Computed values

SrTiIrAl (F-43m) was studied in r²SCAN, where its electron band mass equals 0.37 m_e.
ordered Zn₀.₆Hg₀.₄S₀.₈Se₀.₂ (No. 119) was studied in v2-sregTM, where its calculated E_gap equals 0.58 eV.
Within r²SCAN, Ga₄Al₃P₆As (No. 160) (on the lattice of In4Al3P6As) is found to have a calculated Eg^dir of 1.281 eV.
ordered Cd₀.₂₅Hg₀.₇₅S (No. 38) was studied in PBEsol, where its V/N equals 25.3 A^3/atom.
Within PBEsol, IrMn₇ (No. 225) (+0.5% uniaxial strain along [001]) is found to have a V/N of 10.9 A^3/atom.
Within HSEsol, CrWB4 (P6/mmm) (remark: doubtful) is found to have a V/N of 8.2 A^3/atom.
Within r²SCAN, Ti₃Pt₂NiSi₃ (No. 156) (+2% uniaxial strain along [11-20]) (remark: doubtful) is found to have an orientationally averaged effective hole mass (harmonic average) of 0.910 m_e.
K2LaYO4 (P2/m) was studied in optB88-vdW, where its orientationally averaged effective hole mass (harmonic average) equals 1.191 m_e.
Within r²SCAN, tantalum phosphide (No. 63) (-1% biaxial strain in the (001) plane) is found to have a R(589 nm) of 51.03 %, a real refractive index (589 nm) of 3.399, an Im(ñ) at 589 nm of 2.901, a real refractive index (193 nm) of 2.318 and an Im(ñ) at 193 nm of 2.543.
magnesium indium oxide (No. 64) was studied in r²SCAN, where its formation enthalpy equals -2.04 eV/atom.
ordered Ba₀.₅Sr₀.₅Cl₂ (No. 123) was studied in r²SCAN (remark: doubtful: two programs disagree under PBEsol), where its orientationally averaged effective hole mass (harmonic average) equals 1.162 m_e.
Sc₂GeTe₄ (No. 227) was studied in LDA, where its formation enthalpy equals -0.84 eV/atom.
C₂₈H₃₀O₂S₂ (No. 2) (at 2 GPa) was studied in HSE06+D3, where its calculated Eg^dir equals 1.440 eV and its orientationally averaged effective hole mass (harmonic average) equals 1.751 m_e.
Ag3Cd2SbO6 (C2/m) was studied in PBEsol (remark: without LO-TO splitting), where its maximum zone-center phonon frequency (no LO-TO splitting) equals 640 cm⁻¹.
MgPdAu₆ (No. 139) was studied in PBEsol (remark: doubtful: two programs disagree under PBEsol), where its real refractive index (589 nm) equals 1.863 and its real refractive index (193 nm) equals 1.482.
NiAu₂Cu₅ (No. 47) (on the lattice of NiZn2Cu5) was studied in WC, where its DOS near EF (about ±0.2 eV) equals 0.379 states/eV per atom.
Within HSE06, Mg2Y3Sn (P-3m1) (-2.4% biaxial strain in the (0001) plane) is found to have a calculated E_gap of 0.00 eV.
V3Cr3Ge2 (R32) (-0.8% biaxial strain in the (0001) plane) was studied in r²SCAN, where its lattice parameter a equals 6.493 Å, its c-axis lattice parameter equals 8.082 Å, its ρ_calc equals 7.665 g/cm³, its mean nearest-neighbor separation equals 2.374 Å, its minimum distance from Cr to its nearest neighbors equals 2.308 Å and its maximum first-shell bond length around chromium equals 2.855 Å.
Within r²SCAN, Ca₂TeF₂ (No. 164) (-1.5% biaxial strain in the (11-20) plane) is found to have a V/N of 20.5 A^3/atom.
Within GAM, TiCoPtZn (No. 216) (remark: not the ground state) is found to have a lowest zone-center optical phonon frequency (negative if imaginary) of 171.5 cm⁻¹.
Pd₂In₃ (No. 164) was studied in TASK, where its calculated E_gap equals 0.00 eV.
FeRh₂In (No. 123) (P4/mmm order with 33% unlike pairs) was studied in PET-OMat-S (machine-learned potential), where its V/N equals 15.2 A^3/atom.
RbSnBi (No. 186) was studied in r²SCAN, where its formation enthalpy equals -0.35 eV/atom.
As measured, unstrained CuCNS (P63mc) has a band gap of 3.6 eV. Within r²SCAN, CuCNS (P63mc) (+2.25% shear strain between [0001] and [11-20]) is found to have a calculated E_gap of 2.17 eV.
NiRuF₆ (No. 149) (-3% uniaxial strain along [1-100]) was studied in HSE06, where its magnetic moment equals 0.50 Bohr magnetons per atom.
Within PET-OMat-S (machine-learned potential), TaTiNi₂ (No. 123) is found to have a formation enthalpy of -0.23 eV/atom.
Within WC, Au2HgSiSe4 (I-42m) (remark: without LO-TO splitting) is found to have a maximum zone-center phonon frequency (no LO-TO splitting) of 382 cm⁻¹.
Mg₂Ni₃As (No. 166) was studied in PET-OMat-S (machine-learned potential), where its V/N equals 13.8 A^3/atom.
Within PBEsol, SnMg₂S₃ (No. 156) is found to have a formation enthalpy of -0.97 eV/atom.
Mn₄CoNi₃ (No. 42) was studied in MEAM (force field), where its V/N equals 11.7 A^3/atom.
TiNb₉ (No. 123) was studied in r²SCAN, where its DOS near EF (about ±0.2 eV) equals 1.555 states/eV per atom.
Mn₂IrRu₂PtAl₂ (No. 115) was studied in r²SCAN, where its ρ_calc equals 11.49 g/cm³, its mean nearest-neighbor separation equals 2.598 Å, its lattice parameter a equals 4.256 Å, its c-axis lattice parameter equals 6.010 Å and its mean Ru-site bond distance (CN = 8) equals 2.605 Å.